When platinum ditelluride in I4/mmm is calculated with rev-vdW-DF2, the average volume per atom is 27.1 Å^3/atom. In the lab, PtTe2 (P-3m1) shows a volume of 24.43 Å³/atom (diffraction).
We ran PBEsol on Cd4Hg2STe5 in P3m1 (+2% (0001) biaxial strain) and found that its average volume per atom is 33.4 Å^3/atom.
We ran rigid-ion Morse (force field) on MgZnO2 in P4/nmm (-3% (001) biaxial strain) and found that its average volume per atom is 9.0 Å^3/atom.
We ran PET-OMat-S (machine-learned potential) on Rb2GeSeTe in P2_1/m and found that its average volume per atom is 42.1 Å^3/atom.
We ran PBEsol on LiPbAs in P4/nmm and found that its average volume per atom is 21.4 Å^3/atom.
We ran HSE06 on WAs2 in C2/m (-0.5% biaxial strain in the (001) plane) and found that its average volume per atom is 16.6 Å^3/atom.
We ran r2SCAN on Al3InS6 in Cm (+2% biaxial strain in the (001) plane) and found that its average volume per atom is 26.4 Å^3/atom.
When Cs2AgAuTiS4 in C222 is calculated with r2SCAN+SOC, the average volume per atom is 27.8 Å^3/atom.
We ran r2SCAN+SOC on niobium diboride in Pmmn and found that its average volume per atom is 10.6 Å^3/atom.
When Sn3AsO4F3 in R3 is calculated with r2SCAN, the average volume per atom is 18.4 Å^3/atom.
We ran PET-OMat-S (machine-learned potential) on LaNi2SbAs in Cmcm and found that its average volume per atom is 19.1 Å^3/atom.
We ran LDA on Ag3VS3Se in R3m and found that its average volume per atom is 24.4 Å^3/atom.
We ran PET-OMat-S (machine-learned potential) on LaMgNi2Ga2 in P-3m1 (under 3 GPa) and found that its average volume per atom is 17.7 Å^3/atom.
When W2IrNi in Pmmm is calculated with MACE-MPA-0 (machine-learned potential), the average volume per atom is 14.3 Å^3/atom.
We ran rMS-RPBEl on AgNi4Sn in F-43m and found that its average volume per atom is 13.1 Å^3/atom.
When CGe2Si2 in Imm2 is calculated with r2SCAN+SOC, the average volume per atom is 16.8 Å^3/atom.
When pyrite-type SiN2 (+0.5% [110] uniaxial strain) is calculated with MACE-MPA-0+D3(BJ) (machine-learned potential), the average volume per atom is 7.3 Å^3/atom.
When wurtzite magnesium telluride (-3% [11-20] uniaxial strain) is calculated with r2SCAN, the average volume per atom is 33.4 Å^3/atom. Measurements on unstrained MgTe (P63mc) find a volume of 33.00 Å³/atom (diffraction).
When cesium nitrite in C2 is calculated with GAM, the average volume per atom is 25.4 Å^3/atom.
When MnPt8 in I4/mmm is calculated with HSE06 (remark: doubtful), the average volume per atom is 15.1 Å^3/atom.
We ran r2SCAN on Sc2ZrO in Cmmm and found that its average volume per atom is 17.6 Å^3/atom.
We ran r2SCANh on BeCu2SiSe4 in I-42m and found that its average volume per atom is 19.7 Å^3/atom.
When Cs3AuC4N4 in R3c is calculated with vdW-DF3-opt2, the average volume per atom is 24.2 Å^3/atom.
We ran optPBE-vdW on HfPd3 in Pm-3m and found that its average volume per atom is 16.2 Å^3/atom. Experimentally, HfPd3 (P63/mmc) has a volume of 15.57 Å³/atom (diffraction).